Calculated properties

At the DFT-PBEsol level, InGaSbAs (R3m, rhombohedral) shows a volume of 28.4 Å³/atom.
At the DFT-PBEsol level, Ta2VC3 (C2/c) shows a volume of 10.3 Å³/atom.
According to SevenNet-l3i5+D3(BJ) (machine-learned potential), MgZn2O3 (Cm) (Cm order with 39% unlike pairs) has a volume of 12.1 Å³/atom.
At the PET-OMat-S (machine-learned potential) level, CoNi4Si10 (Immm, orthorhombic) (+1% biaxial strain in the (010) plane) shows a volume of 13.2 Å³/atom.
At the PET-OMAD-S (machine-learned potential) level, BaSr2Ge3O9 (P4/mmm, tetragonal) (+3% biaxial strain in the (110) plane) shows a volume of 11.9 Å³/atom.
According to MACE-MPA-0 (machine-learned potential), SnGe6Si3 (Cm, monoclinic) has a volume of 23.3 Å³/atom.
At the DFT-PBE level, B5NP2As2 (R3m, rhombohedral) shows a volume of 11.5 Å³/atom.
When S (Fddd) is measured, the volume is 25.52 Å³/atom (diffraction). At the DFT-PBEsol level, S (P3_121, trigonal) shows a volume of 24.9 Å³/atom.
At the rSCAN level, GaVO4 (Cmmm, orthorhombic) shows a volume of 9.8 Å³/atom.
According to rev-vdW-DF2, GeSnS2 (P4mm, tetragonal) has a volume of 23.2 Å³/atom.
According to SevenNet-0 (machine-learned potential), Zn2GaAl3O8 (R-3m, rhombohedral) has a volume of 10.0 Å³/atom.
As measured, unstrained InP (F-43m) has a volume of 25.03 Å³/atom (diffraction). According to DFT-PBE, WZ InP (-0.8% uniaxial strain along [1-100]) has a volume of 26.5 Å³/atom.